We ran DFT (PBEsol) on vacancy-ordered double perovskite rubidium hexabromostannate(IV) (under an applied pressure of 2 GPa) and found that its birefringence n_∥ − n_⊥ relative to the optic axis is 0.000.
When V2LaK2O7 [No. 11] is calculated with PBE+U, the ΔE_f is -2.73 eV/atom.
We ran r2SCAN meta-GGA on ordered Mg0.75Zn0.25O [No. 221] (+2% biaxial strain parallel to (001)) (remark: doubtful; without LO-TO splitting) and found that its top zone-centre optical mode is 559 cm-1.
We ran TPSS on TaNbC2 [R-3m] and found that its mean density of states in a window of roughly ±0.2 eV centred on E_F is 0.336 states/eV per atom and its avg. Fermi velocity v_F is 7.601 10⁵ m/s.
When Ge4Si3C [No. 8] (-3.6% (001) biaxial strain, out-of-plane dimension fixed) is calculated with DFT (PBEsol), the mean density of states in a window of roughly ±0.2 eV centred on E_F is 0.131 states/eV per atom, the elastic strain energy is 36.29 meV atom⁻¹ and the direction-averaged in-plane stress σ_ip (positive for tension) is -9.120 GPa.
We ran BLYP on Ta2O5 [Cmmm] (+4.5% uniaxial strain along [001], other dimensions held) and found that its calculated smallest valence-to-conduction band gap at the same k-point is 2.332 eV. When unstrained Ta2O5 (Amm2) is measured, the band gap is 4.0 eV (powder, diffuse reflectance).
When Cs2Zn3N2S [P6/mmm] is calculated with HSE06@PBE, the calculated smallest valence-to-conduction band gap at the same k-point is 1.403 eV.
We ran r²SCAN+rVV10 on RuSi2 [No. 225] and found that its mean density of states in a window of roughly ±0.2 eV centred on E_F is 0.683 states/eV per atom and its avg. Fermi velocity v_F is 6.164 10⁵ m/s.
When rock-salt silver monochloride is calculated with MACE-MPA-0 (machine-learned potential), the polycrystalline P-wave velocity is 3.028 km s⁻¹, the v_t (polycrystal) is 0.945 km s⁻¹ and the Debye temperature Θ_D from the average sound velocity is 113.9 K. Experimentally, it has a longitudinal speed of sound of 3.114 km/s (rock salt, 295 K, Hill average of single-crystal elastic constants, ultrasonic pulse), a transverse speed of sound of 1.206 km/s (rock salt, 300 K, Hill average of single-crystal constants, ultrasonic pulse) and a Debye temperature of 180 K (calorimetric, fit at T near theta/2).
We ran r2SCAN meta-GGA on MgPb2TeO6 [Fm-3m] (+0.75% biaxial strain in the (001) plane) and found that its lowest optical-branch frequency at the BZ center (negative for an imaginary mode) is -109.0 cm-1.
We ran GFN1-xTB (tight binding) on ordered Mo0.75W0.25S2 [No. 44] (remark: doubtful: it relaxed to a cell whose proportions differ from the given one's by over 8%) and found that its calculated E_gap is 1.03 eV.
When rutile GeO2 [P42/mnm] (+2% uniaxial strain along [001], other dimensions held) is calculated with DFT-LDA, the reciprocal of the direction-averaged inverse hole effective mass is 1.265 m_0, the elastic strain energy is 6.069 meV atom⁻¹ and the σ (uniaxial, tension positive) is 10.63 GPa.
We ran SCAN on Al3PAs2 [Imm2] (-1% uniaxial strain along [100]) and found that its calculated smallest valence-to-conduction band gap at the same k-point is 1.875 eV.
When 2H-carborundum [No. 186] (B4-type starting model) is calculated with r2SCAN meta-GGA, the mean atomic volume is 10.3 Å^3/atom. When it is measured, the volume is 10.34 Å³/atom (diffraction).
We ran DFT (PBEsol) on AlCu [No. 187] (under uniaxial strain of -1.5% in the [0001] direction) and found that its mean density of states in a window of roughly ±0.2 eV centred on E_F is 0.251 states/eV per atom and its avg. Fermi velocity v_F is 8.433 10⁵ m/s.
When ordered Ga0.2Al0.8As [No. 160] is calculated with DFT (PBE), the calculated smallest valence-to-conduction band gap at the same k-point is 1.117 eV.
When Al2CH2 [I-4m2] is calculated with PET-OMat-S (machine-learned potential), the mean atomic volume is 12.7 Å^3/atom.
When VTiO4 [No. 65] is calculated with vdW-DF2, the net magnetization is 0.17 μ_B/atom.
We ran DFT (PBEsol) on HfFe2BaO6 [No. 123] (remark: doubtful) and found that its net magnetization is 0.43 μ_B/atom.
When rock-salt lithium chloride is calculated with r2SCAN meta-GGA, the bulk modulus B_0 is 36 GPa. In the lab, it shows a bulk modulus of 29.65 GPa (rock salt, 295 K, isothermal, ultrasonic pulse).
We ran PBE+D3(BJ) on Ga2TeSe [R3m] (at 4 GPa) and found that its a-axis lattice constant is 3.847 Å, its c-axis lattice parameter is 23.09 Å, its calculated density is 5.824 g/cc, its average nearest-neighbor distance ⟨d_NN⟩ is 2.473 Å, its minimum first-shell distance around Te is 2.597 Å and its distance from Te to its farthest first-shell neighbor is 2.597 Å.
We ran DFT (PBE) on ordered Hf0.25Zr0.25Ti0.5O2 [No. 6] (under uniaxial strain of +2% in the [001] direction) and found that its a-axis lattice constant is 6.155 Å, its lattice parameter b is 3.864 Å, its c-axis lattice parameter is 9.569 Å, its calculated density is 3.602 g/cc, its average nearest-neighbor distance ⟨d_NN⟩ is 1.900 Å and its minimum first-shell distance around Hf is 1.929 Å.
We ran HSE06 hybrid DFT on a nanosheet of ordered Hf0.5Zr0.5Se2 (uniaxial ε = -3% along the shortest lattice translation) and found that its ionization potential (IP) is 5.73 eV.
We ran DFT (PBE) on ordered Ca0.5Sr0.5Hf0.5Ti0.5O3 [No. 216] (remark: without LO-TO splitting) and found that its top zone-centre optical mode is 847 cm-1.
We ran DFT (PBE) on cubic silver tantalate and found that its calculated smallest valence-to-conduction band gap at the same k-point is 2.299 eV.
When Sr2InTaO6 [P21/c] is calculated with r2SCAN meta-GGA, the calculated density is 6.976 g/cc, the average nearest-neighbor distance ⟨d_NN⟩ is 2.115 Å, the a-axis lattice constant is 5.746 Å, the lattice parameter b is 5.777 Å, the c-axis lattice parameter is 9.951 Å and the angle β between the conventional lattice vectors a and c is 125.2 °. Experimentally, it has a = 5.733, b = 5.74 Å (X-ray powder diffraction, on the paper's own axes).
We ran r2SCAN meta-GGA on In5Th3 [No. 63] and found that its mean atomic volume is 27.8 Å^3/atom.
When vacancy-ordered double perovskite cesium hexachlorotellurate(IV) (-2% biaxial strain parallel to (001)) is calculated with CHGNet 0.3.0 (machine-learned potential), the mean atomic volume is 34.8 Å^3/atom. Experiment gives unstrained Cs2TeCl6 (Fm-3m) a volume of 31.69 Å³/atom (diffraction).
We ran DFT (PBEsol) on Cu2Ni3Co2 [No. 8] (under uniaxial strain of +1.6% in the [001] direction) and found that its distance from Cu to its farthest first-shell neighbor is 2.575 Å and its avg. transverse strain ε_T is -0.543 %.
When a sheet of GeSnS2Se2 (-2.4% uniaxial strain along a shortest lattice vector) is calculated with DFT (PBEsol), the ionization potential (IP) is 5.65 eV.
When a sheet of NbS2 (+1% biaxial strain in its plane) is calculated with GFN1-xTB (tight binding), the density of states at the Fermi level is 1.931 states/eV per atom, the elastic strain energy is 1.911 meV atom⁻¹ and the mean normal membrane stress (tension positive) is 0.820 N/m.
When α-zirconium [No. 194] (under an applied pressure of 4 GPa) is calculated with DFT (PBEsol), the dilatation ΔV/V is -3.778 %.